First-principles data

| Crystal | Symmetry | Case | Method | Remark | Result | experiment |
|---|---|---|---|---|---|---|
| PtCu3 | Pm-3m | (111) surface | RPBE | on (111), next to Cu and Pt | DFT-RPBE energy of side-by-side O2 dissociation products -1.16 eV | - |
| Mg4Mo6O15 | Fmm2 | (110) surface | r2SCAN | may be polar | surface formation energy 1.51 J m⁻² | - |
| cubic zinc dioxide | - | - | PBEsol | - | bulk modulus 159 GPa | ZnO2 (Pa-3): bulk modulus = 174 GPa (nanostructure, compression to 36 GPa at room temperature) |
| CaCo7F16 | I422 | - | HSE06 | - | magnetization M 0.12 μB per atom | - |
| orthorhombic Zn4Pt9Ni2Mg | Pmmm, orthorhombic | (101) surface | r2SCAN | on the MgNiPt5Zn side of (101), O next to Mg and Pt, H to Pt | energy of dissociatively adsorbed H2O with adjacent fragments, using the r²SCAN functional -0.78 eV | - |
| monoclinic Ti2NiS4 | C2/m, monoclinic | (101) surface | r2SCAN | - | surface formation energy 0.51 J m⁻² | - |
| monoclinic GaCsTeSe | C2/c, monoclinic | - | r2SCAN | - | average volume per atom 36.7 A^3/atom | - |
| monoclinic AlPt2NiFe2 | P2/m, monoclinic | - | r2SCAN | - | E_f -0.46 eV/atom | - |